ZrTiSi$_4$ (F222), (010) plane strained biaxially by +1.6%
functional: MS2
average volume per atom: 16 Å³/atom

Co3NiSi4 (R3)
functional: GGA-PBE
average volume per atom: 11 Å³/atom

ScInGa$_2$O$_6$ (R3), uniaxially strained by -1% along [1-100]
functional: SevenNet-0 (machine-learned potential)
average volume per atom: 11 Å³/atom

Na$_2$CuP (Cmcm), uniaxially strained by +2.4% along [100]
functional: PET-MAD-S 1.6 (machine-learned potential)
average volume per atom: 20 Å³/atom
measured: unstrained Na2CuP (Cmcm): volume 20.05 Å³/atom (diffraction)

AlIn$_3$O$_6$ (R3), R3-type order, 50% pairs of dissimilar atoms
functional: DFT-LDA
average volume per atom: 11 Å³/atom

Sc$_2$Ta$_2$Al$_3$GaSi$_4$ (C2), (001) plane strained biaxially by -2%
functional: GGA-PBE
average volume per atom: 16 Å³/atom

Hf$_6$C$_5$ (C2/m), (001) plane strained biaxially by +0.8%
functional: DFT-LDA
average volume per atom: 13 Å³/atom

HfZr$_2$NbO$_8$ (P-4m2), uniaxially strained by +2% along [100]
functional: MACE-MPA-0 (machine-learned potential)
average volume per atom: 11 Å³/atom

Re$_3$Mn$_3$In$_2$C$_2$ (P-4m2)
functional: PET-OMat-S (machine-learned potential)
remark: not the ground state
average volume per atom: 14 Å³/atom

Pb$_2$ZrTiO$_6$ (R3m), (0001) plane strained biaxially by +0.5%
functional: r²SCAN
average volume per atom: 14 Å³/atom

Co$_3$NiSi$_8$ (Cmmm), pressure: 10 GPa
functional: GGA-PBEsol
average volume per atom: 12 Å³/atom

SrBiO$_2$I (Cmcm), uniaxially strained by -0.5% along [100]
functional: PET-OMAD-S (machine-learned potential)
average volume per atom: 22 Å³/atom
measured: unstrained SrBiO2I (Cmcm): volume 22.80 Å³/atom (diffraction)